Calculated properties

Formula & Space group & Case & expt. & Theory & Remark & Result \\
\hline
CsCrSe$_2$(11-20) surface & No. 166 & 5.8 Å thick & - & HSE06 & - & calculated VBM–CBM gap 0.00 eV \\
WMo$_4$Ni & No. 2 & - & - & PBEsol & - & Debye characteristic temperature from elastic data 380.1 K \\
Hf$_4$AuGaN$_2$ & No. 187 & aluminum substitutional on gallium (AlGa), 1 of 4 replaced & - & r2SCAN & - & substitution energy 0.24 eV \\
RuNi2Cu2 & R-3m & (10-11) surface, 8.8 Å film & - & rev-vdW-DF2 & doubtful: it includes the strain energy of another functional's geometry & surface energy per unit area 2.42 J/m2 \\
Cs$_2$OsO$_2$Cl$_4$(100) surface & No. 139 & 7.2 Å thick & - & HISS & - & electron affinity 3.46 eV \\
SrNiCu$_2$ & No. 160 & neutral vacant copper site (VCu) (site 1 of 2), 32-atom supercell, elemental reference states & - & r2SCAN & - & E$_f$ 1.51 eV \\
HgBr$_2$ & No. 164 & free-standing 2D crystal, 4 monolayers & bulk HgBr2 (Cmc21): band gap = 3.6 eV (diffuse reflectance) & HSE06+D3 & - & calculated lowest direct bandgap 2.789 eV \\
K$_2$PdF$_3$Br(010) surface & No. 38 & 9.9 Å thick & - & r2SCAN+D3(BJ) & - & surface energy per unit area 0.47 J/m2 \\
cubic BaSnO3 & Pm-3m & - & longitudinal speed of sound = 6373 m/s (cubic, ceramic, ultrasonic pulse-echo), transverse speed of sound = 3333 m/s (cubic, single crystal, 298 K, flux-grown), Debye temperature = 522 K (polycrystal, 95% dense, from elastic constants, ultrasonic pulse-echo sound speeds) & rigid-ion Morse (force field) & - & v$_L$ (polycrystal) 6.207 km/s; isotropic aggregate V$_S$ 3.581 km/s; Debye characteristic temperature from elastic data 490.7 K \\
ScHfTe$_4$ & No. 10 & - & - & r2SCAN & doubtful: it includes the strain energy of another functional's geometry & enthalpy of formation -1.05 eV per atom \\
SrAl & No. 166 & - & - & HSE06 & - & calculated VBM–CBM gap 0.00 eV \\
In$_5$AlP$_6$ & No. 5 & tin substitutional on phosphorus (SnP) (site 3 of 3), 1 of 18 replaced & - & r2SCAN & - & a-axis lattice constant 13.12 Å; b lattice parameter 5.845 Å; lattice parameter c 8.326 Å; mean distance between the dopant and its 4 nearest neighbours 2.712 Å; relative change in volume per atom 1.938 % \\
Ba$_2$Cu$_4$GeSb$_3$ & No. 21 & - & - & r2SCAN & - & a-axis lattice constant 6.500 Å; b lattice parameter 6.501 Å; lattice parameter c 10.73 Å \\
In2Ga3P2Sb3 & Cm & (010) surface, 6.4 Å film & - & r2SCAN+D3(BJ)-ATM & - & calculated VBM–CBM gap 0.49 eV \\
FePt$_4$Pd & No. 123 & - & - & PBEsol & - & calculated VBM–CBM gap 0.00 eV \\
Cs$_2$Rb$_2$OBr$_2$ & No. 139 & neutral interstitial copper (Cu$_{i}$), 35-atom supercell, elemental reference states & - & TM & doubtful: it includes the strain energy of another functional's geometry & E$_f$ 2.40 eV \\
In2 Mg1 S1 Se1 Te2 & P1, No. 1 & - & - & HSE06 & - & calculated density 4.620 g/cm³; average nearest-neighbor distance 2.587 Å; a-axis lattice constant 6.058 Å; b lattice parameter 6.207 Å; lattice parameter c 7.290 Å; mean interatomic distance between selenium and its 3 nearest neighbouring atoms 2.619 Å \\
ScSe & P-6m2 & (11-20) surface, 12.6 Å film & - & r2SCAN+rVV10 & - & surface energy per unit area 1.03 J/m2 \\
LaIrCoO$_6$ & No. 149 & - & - & HSE06 & - & maximum site-projected spin moment 1.343 μB \\
InAl$_4$As$_2$Sb$_3$(010) surface & No. 8 & 8.5 Å thick & - & LDA & - & calculated VBM–CBM gap 0.93 eV \\
Ba$_2$CaPt$_7$Al$_2$ & No. 12 & - & - & SG4 & - & near-Fermi-level density of states (DOS, window half-width ≈ 0.4 eV) 0.391 states/eV per atom \\
PtAu3 & P-6m2 & - & - & HSE06 & doubtful: it includes the strain energy of another functional's geometry & enthalpy of formation 0.02 eV per atom \\
MgCd$_2$S$_3$(100) surface & No. 36 & 18.4 Å thick & - & rVV10 & - & valence band maximum below the vacuum level 6.39 eV \\
Mg$_2$AgInSe$_4$ & No. 121 & - & - & optB88-vdW & - & elastic tensor component C$_{44}$ 18.66 GPa; Poisson's ratio (Voigt–Reuss–Hill average) 0.374; v$_L$ (polycrystal) 3.860 km/s; isotropic aggregate V$_S$ 1.731 km/s; Debye characteristic temperature from elastic data 191.7 K \\
Ba2Ca7 & P-31m & - & - & r2SCAN-L & - & calculated VBM–CBM gap 0.00 eV \\
CaHfN$_2$(10-10) surface & No. 166 & 9.4 Å thick & - & HSE12s & - & calculated VBM–CBM gap 0.00 eV \\
TiMoCu & No. 129 & neutral molybdenum on the copper site (MoCu), cell size N$_{atoms}$ = 24 & - & r2SCAN & - & mean radial shift ⟨Δr⟩ of the defect's first neighbours (negative if inward) 0.032 Å; largest host-atom relaxation distance 0.126 Å \\
Pd$_{12}$Ag$_3$Cu & No. 123 & - & - & N12 & - & near-Fermi-level density of states (DOS, window half-width ≈ 0.4 eV) 0.978 states/eV per atom \\
akimotoite (MgSiO$_3$) & - & tin substitutional on silicon (SnSi), 1 of 14 replaced & - & r2SCAN+rVV10 & doubtful: the cell isn't fully relaxed & substitution energy 4.31 eV \\
RbHgBiBr$_6$(11-20) surface & No. 149 & 14.6 Å thick & - & PBEsol & - & electron affinity 4.24 eV \\
La$_2$Ni$_3$Zn$_5$ & No. 115 & neutral vacant nickel site (VNi) (5-fold site), 30-atom supercell, elemental reference states & - & PBEsol & - & E$_f$ 0.88 eV \\
Ir$_3$Co$_4$(001) surface & No. 139 & 12.2 Å thick & - & r2SCAN & - & total magnetic moment per atom 1.62 μB/atom \\